{"formula": "Ag2TaNbO6", "sg": "R-3", "xc": "PBEsol", "lowest optical phonon at the zone centre (negative if imaginary) [cm⁻¹]": -106.0, "mean electronic relative permittivity": 7.675, "long-wavelength refractive index (mean over directions)": 2.770}
{"formula": "CoPtCu", "sg": "P3m1", "xc": "MACE-MPA-0 (machine-learned potential)", "remark": "not the ground state", "shear modulus (Hill average) [GPa]": 73.47, "Young's modulus (Hill average) [GPa]": 194.6, "elastic constant C11 [GPa]": 319.3, "elastic constant C12 [GPa]": 138.0, "elastic constant C13 [GPa]": 109.9, "elastic constant C33 [GPa]": 305.9}
{"formula": "Mn₃GaN (manganese gallium nitride)", "sg": "#123", "case": "on the lattice of Mn3NiN", "xc": "PBEsol", "net moment [μB per atom]": 0.00}
{"formula": "NaCa", "sg": "#123", "case": "on the lattice of SrCa", "xc": "PBEsol", "remark": "without LO-TO splitting", "top optical phonon [cm⁻¹]": 117}
{"formula": "GeSiN2O", "sg": "Cm", "case": "-3.6% biaxial strain in the (001) plane", "xc": "AM05", "calculated band gap [eV]": 4.27}
{"formula": "WSTe", "sg": "#160", "case": "+0.75% shear strain between [0001] and [1-100]", "xc": "PBE+D3(BJ)", "mean distance to the nearest neighbour [Å]": 2.522, "shortest distance from Te to its first shell of neighbours [Å]": 2.719, "longest distance from Te to its first shell of neighbours [Å]": 2.721}
{"formula": "Sb3AsSe3", "sg": "R3m", "case": "+2.4% uniaxial strain along [1-100]", "xc": "PBE+D3(BJ)", "volume [Å³ per atom]": 29.1}
{"formula": "rock-salt HfN", "sg": "Fm-3m", "case": "-3% uniaxial strain along [001], other dimensions held", "xc": "PBE", "remark": "doubtful", "energy relative to the unstrained cell [meV/atom]": 21.82}
{"formula": "TaNb4N5", "sg": "P-6m2", "case": "+0.5% biaxial strain in the (0001) plane", "xc": "PET-OMat-S (machine-learned potential)", "energy relative to the unstrained cell [meV/atom]": 1.205, "mean in-plane stress, positive in tension [GPa]": 3.476}
{"formula": "K₃TaNb₂O₉", "sg": "#99", "case": "+4.5% shear strain between [110] and [001]", "xc": "PET-OMat-S (machine-learned potential)", "shear stress [GPa]": 3.304}
{"formula": "Mn₆Pt₅Cu", "sg": "#47", "case": "-1.6% biaxial strain in the (010) plane", "xc": "PBE", "remark": "doubtful", "mean in-plane stress, positive in tension [GPa]": -1.745}
{"formula": "Pt3Se4Te2", "sg": "C2/m", "xc": "PBE", "density of states within about 0.2 eV of the Fermi level [states/eV per atom]": 0.287}
{"formula": "Li₇Pb₂", "sg": "#65", "xc": "AM05", "calculated band gap [eV]": 0.00}
{"formula": "HfZrS₂Se₂", "sg": "#164", "case": "+2% biaxial strain in the (0001) plane", "xc": "PBE+D3(BJ)", "remark": "without LO-TO splitting", "top optical phonon [cm⁻¹]": 306}
{"formula": "Sr₂Tl₂NP", "sg": "#47", "xc": "PBEsol", "calculated band gap [eV]": 0.00}
{"formula": "LaLuO₃ (lanthanum lutetium oxide)", "sg": "#156", "xc": "LAK", "remark": "doubtful: it includes the strain energy of another functional's geometry", "energy of formation [eV per atom]": -3.82}
{"formula": "Mg₃ZnSe₄", "sg": "#65", "xc": "r²SCAN", "lowest optical phonon at the zone centre (negative if imaginary) [cm⁻¹]": 53.74}
{"formula": "niccolite (nickel monoarsenide)", "case": "at 5 GPa", "xc": "PBEsol", "density of states within about 0.2 eV of the Fermi level [states/eV per atom]": 0.527, "melting point [K]": 1266, "experimental value": "NiAs (P63/mmc) at ambient pressure: melting point = 1241 K"}
{"formula": "InNaO", "sg": "P4/mmm", "xc": "MACE-MPA-0 (machine-learned potential)", "volume [Å³ per atom]": 16.7}
{"formula": "CoAl2", "sg": "P-3m1", "xc": "LDA", "lowest optical phonon at the zone centre (negative if imaginary) [cm⁻¹]": 179.0}
{"formula": "rock-salt tin antimonide", "sg": "#225", "case": "+1% uniaxial strain along [001]", "xc": "SCAN", "calculated band gap [eV]": 0.00, "experimental value": "unstrained SnSb (phase not stated): band gap = 0 eV (a metal, no gap)"}
{"formula": "RbYS₂", "sg": "#166", "case": "+2% biaxial strain in the (11-20) plane", "xc": "PET-OMAD-S (machine-learned potential)", "energy relative to the unstrained cell [meV/atom]": 5.894, "mean in-plane stress, positive in tension [GPa]": 1.765}
{"formula": "Ni₄GeSi₃", "sg": "#146", "xc": "SCAN", "density of states within about 0.2 eV of the Fermi level [states/eV per atom]": 0.316}
{"formula": "ZnTiIr2", "sg": "Fm-3m", "case": "-2.4% biaxial strain in the (111) plane, other dimensions held", "xc": "PET-OMAD-S (machine-learned potential)", "energy relative to the unstrained cell [meV/atom]": 30.61, "mean in-plane stress, positive in tension [GPa]": -15.79}